Computed values

We ran DFT-r2SCAN on the (210) surface of MnNiSi (Pnma) and found that its E_ad of C using r²SCAN is 3.15 eV. We ran a hybrid's calculation of manganese's light (HSE06 ΔSCF on r²SCAN+U's structure, scaled to measurement) on AlZn2CuS4 (I-42m) and found that its E_em(Mn²⁺) is 2.082 eV.